Calculated properties

* RuGa2 (space group Fddd): B3LYP calculated direct band gap 1.50 eV
* As2 Zn3 (space group P4$_2$/nmc), single point on the r2SCAN geometry: CAM-B3LYP calculated direct band gap 2.76 eV; vs measured: As2 Zn3 (I41/acd): band gap = 1.0 eV